sodium rhenate(VII) (space group P-43m) / DFT-r2SCAN / volume 17 Å³ per atom
potassium manganate(VI) (space group Cmcm) / r²SCAN+U / volume 18 Å³ per atom [lab value: K2MnO4 (Pnma): volume = 16.65 Å³/atom (diffraction)]